When BaLuO6Br [P312] (at 6 GPa) is calculated with DFT-HSE06, the calculated energy gap is 3.03 eV.

When K2AgNbO4 [I-4] is calculated with sX-LDA, the calculated energy gap is 3.82 eV.

When Tl3SbSe3 [R3m] (on the lattice of Tl3AsSe3) is calculated with TPSSh, the calculated energy gap is 1.07 eV.

When MgRh2PdB [No. 123] is calculated with PBEsol+DMFT, the calculated energy gap is 0.00 eV.

When SrIn2P2 [No. 166] is calculated with DFT (LDA), the calculated energy gap is 0.24 eV.

When TaTi2N3 [No. 186] is calculated with DFT-HSE06, the calculated energy gap is 0.00 eV.

When Hf3Si [No. 139] is calculated with DFT-HSE06, the calculated energy gap is 0.00 eV.

When TaMo2N3 [R32] is calculated with DFT-HSE06, the calculated energy gap is 0.00 eV.

We ran BLYP on BaMgAg [No. 187] and found that its calculated energy gap is 0.00 eV.

When Ta3Au [No. 223] (on the lattice of Hf3Au) is calculated with DFT-HSE06, the calculated energy gap is 0.00 eV. Experiment gives unstrained Ta3Au (A15, Pm-3n) a band gap of 0 eV (a metal, no gap).

When ZnAu3 [No. 221] is calculated with rMS-RPBEl, the calculated energy gap is 0.00 eV.

When rhombohedral KNbO3 (+0.5% uniaxial strain along [1-100]) is calculated with DFT-HSE06 (remark: doubtful: the cells may differ in a second way, such as a distortion that only some of them made, so their differences needn't come from the stated change), the calculated energy gap is 3.67 eV.

We ran PBE0 on FeSi-type RuSi (-2% biaxial strain in the (111) plane) (remark: doubtful) and found that its calculated energy gap is 1.30 eV. Experiment gives unstrained RuSi (P213) a band gap of 0.31 eV (activated resistivity).

When CaBi2O6 [P-31m] (on the lattice of SrBi2O6) is calculated with mBJ, the calculated energy gap is 2.38 eV.

We ran DFT-HSE06 on CsRbLiRhBr6 [No. 156] (-1.5% biaxial strain in the (11-20) plane) and found that its calculated energy gap is 2.78 eV.

When Ti3Ag [No. 223] (-2% biaxial strain in the (001) plane) is calculated with HISS, the calculated energy gap is 0.00 eV.